compound  symmetry  case  theory  remark  result  lab value
Pd5Ag4  C2/m  -  PBEsol  -  electronic density of states near the Fermi level (within about 0.2 eV) 0.723 states/eV per atom  -
HfTaV2O6  R3  at 15 GPa  CHGNet 0.3.0 (machine-learned potential)  -  volume 11.1 Å³ per atom  -
Mn4Fe3Ni  P-4m2  -  optB88-vdW  doubtful: it includes the strain energy of another functional's geometry  formation energy per atom 0.03 eV/atom  -
CaLaN  P4/nmm  -  r2SCAN  -  volume 27.5 Å³ per atom  -
SnSiP2  I-42d  -  PET-MAD-S 1.6 (machine-learned potential)  -  minimum optical phonon frequency ω_min at the Γ point (imaginary modes negative) 43.09 cm^-1  -
BaSr3O3  Imm2  -  BEEF-vdW  -  hole eff. mass (directional harmonic avg.) 0.565 m₀  -
CsSnBiBr6  P312  -  PBEsol  doubtful  hole eff. mass (directional harmonic avg.) 8.280 m₀  -
Ca2LaPt2PdGe3  Amm2  -  r2SCAN  -  Debye temperature from elastic constants 257.2 K  -
MoIr7  P-6m2  -  HSE12s  -  volume 14.0 Å³ per atom  -
orthorhombic In2W3O12  -  -1.5% biaxial strain parallel to (001)  PBEsol  -  strain-induced change in total energy 1.610 meV atom⁻¹; avg. in-plane stress (+ = tension) -0.914 GPa  -
Fe2CoPdNi4  P4/mmm  keeping the Fe2PtPdNi4 lattice  HSE03  -  magnetic moment 1.49 μB per atom  -
InAlNAs  Pmm2  -  r2SCAN  -  volume 18.2 Å³ per atom  -
AgCuBi2O2Se2  P-4m2  -  MACE-MPA-0 (machine-learned potential)  -  formation energy per atom -0.71 eV/atom  -
K3TaSeTe3  R3m  -  SevenNet-0 (machine-learned potential)  -  volume 37.8 Å³ per atom  -
Ta5VPtSb  Pmm2  -  HSE06  -  electronic density of states near the Fermi level (within about 0.2 eV) 0.631 states/eV per atom; DOS spin polarization near EF 9.82 %; largest atomic spin magnetic moment 1.701 μ_B  -
AsCu3  Pm-3m  -  WC  -  volume 12.7 Å³ per atom  AsCu3 (P-3c1): volume = 13.48 Å³/atom (diffraction)
C18H10Cl2N2O4  P21/c  at 4 GPa  r2SCAN+D3(BJ)  -  minimum optical phonon frequency ω_min at the Γ point (imaginary modes negative) 55.14 cm^-1  -
HfTaSnTe6  P3m1  -  LDA  -  electronic density of states near the Fermi level (within about 0.2 eV) 0.540 states/eV per atom  -
Na2TlNbO4  I-42m  -  mBJ  -  CBM effective mass 0.84 m₀  -
Zr3Co2In3  P-62m  -  PET-OMat-S (machine-learned potential)  -  minimum optical phonon frequency ω_min at the Γ point (imaginary modes negative) 84.90 cm^-1  -
BeCd5Te6  P3m1  -  PBEsol  -  CBM effective mass 0.08 m₀  -
ZnHgSSe  P3m1  -1.5% biaxial strain in the (10-10) plane  vdW-DF-C09  -  strain-induced change in total energy 2.371 meV atom⁻¹; avg. in-plane stress (+ = tension) -1.134 GPa  -
YSc3Sb3Te  Imma  -  PET-OMat-S (machine-learned potential)  -  Voigt–Reuss–Hill shear modulus 32.29 GPa; VRH Young's modulus 82.44 GPa; maximum zone-centre phonon frequency ω_max of the modelled cell 200.6 cm^-1; energy relative to the ordered Amm2 structure 13.55 meV atom⁻¹; isotropic Poisson ratio (VRH) 0.276; vL (polycrystal) 4.336 km s⁻¹  -
NaAlSiSe4  I-4  -  SevenNet-l3i5 (machine-learned potential)  without LO-TO splitting  top zone-centre optical mode 404 cm^-1  -